First-principles data

compound, symmetry, case, method, volume [Å³/atom], experiment
fluorite-type nickel disilicide, -, "(110) biaxial strain, ε = -2.25%", CHGNet 0.3.0 (machine-learned potential), 13.0, unstrained NiSi2 (Fm-3m): volume 13.17 Å³/atom (diffraction)
BiSbTe3, "P2/m, no. 10", under an applied pressure of 0.5 GPa, rVV10, 34.7, -
CaAlGa3O7 (calcium aluminum gallium oxide), "P1, no. 1", uniaxial strain ε = +1% along [010], DFT (r2SCAN), 13.3, -
ordered Ba2NBr0.5I0.5, "R-3m, no. 166", -, DFT (LDA), 28.4, -